At the hybrid DFT (HSE06) level, Ag3SnSe4 (Fmm2) shows a calculated bandgap energy of 0.00 eV.

At the hybrid DFT (HSE06) level, CaPdCuGa2 (I-4m2) shows a calculated bandgap energy of 0.00 eV.

According to hybrid DFT (HSE06), rhombohedral CrCl3 (R-3) has a calculated bandgap energy of 3.83 eV. In experiments on CrCl3 (R-3), the optical gap is 1.76 eV (single crystal, low-temperature absorbance).

At the hybrid DFT (HSE06) level, the (010) surface of Cd2STe (Pmc21) (22.5 Å film) shows a calculated bandgap energy of 1.43 eV.

At the HSEsol level, a (11-20)-oriented surface of Pb3Sn2Se2Te3 (R3m) (thickness t = 8.8 Å) shows a calculated bandgap energy of 1.20 eV.

According to hybrid DFT (HSE06), a (10-10)-oriented surface of Zr3MnAl3Si2 (P-62m) (thickness t = 11.4 Å) has a calculated bandgap energy of 0.00 eV.

At the HISS level, CaNbGe (I4/mmm) shows a calculated bandgap energy of 0.00 eV.

According to hybrid DFT (HSE06), Mn4RhCo3 (I4/mmm) has a calculated bandgap energy of 0.00 eV.

According to WC, a (10-11)-oriented surface of hcp Sn (P63/mmc) (thickness t = 10.2 Å) has a calculated bandgap energy of 0.00 eV. In experiments on bulk Sn (α (gray tin)), the band gap is 0.0 eV.

According to HISS, a (110)-oriented surface of MgPtPdAl (F-43m) (thickness t = 8.7 Å) has a calculated bandgap energy of 0.00 eV.

At the hybrid DFT (HSE06) level, a (010)-oriented surface of InAu2SnBi (C2/m) (thickness t = 6.7 Å) shows a calculated bandgap energy of 0.00 eV.

According to hybrid DFT (HSE06), the (10-11) surface of Mg8Ag6Sn (R-3) (12.8 Å film) has a calculated bandgap energy of 0.00 eV.